Ac2ZrN2S2 (I4/mmm); r2SCAN; V/N 20 Å3/atom
Nb₄AlC₂S (#187); r2SCAN; V/N 14 Å3/atom
Cs₂PuI₂Cl₄ (#12); r²SCAN+U; V/N 40 Å3/atom
Ba₁₂CuAu₅ (#12); r²SCAN+rVV10; V/N 48 Å3/atom
Y₂Au₂Si₃ (#63); r2SCAN; V/N 19 Å3/atom
Ti₂Pd₂In (#136); r2SCAN; V/N 17 Å3/atom
Co3Pt13 (Amm2); r2SCAN; V/N 15 Å3/atom
Sr₄O₃F₂ (#12); r2SCAN; V/N 19 Å3/atom
YPt₇Bi₂P₂ (#139); r2SCAN; V/N 20 Å3/atom
CsBaPSe₄ (#11); r²SCAN+rVV10; V/N 33 Å3/atom
K₂AgAs (#63); r²SCAN+rVV10; V/N 29 Å3/atom [experiment: K2AgAs (C2221): volume = 29.86 Å³/atom (diffraction)]
Ni₂Ir (#8); r2SCAN; V/N 12 Å3/atom
Y₅Ga₄ (#12); r2SCAN; V/N 25 Å3/atom
Hf₂CrIr (#123); r2SCAN; V/N 17 Å3/atom
ordered Ta₀.₉₃₇₅Nb₀.₀₆₂₅ (#65); r2SCAN; V/N 18 Å3/atom
CeCr(BO₃)₂ (#148); r²SCAN+U; V/N 11 Å3/atom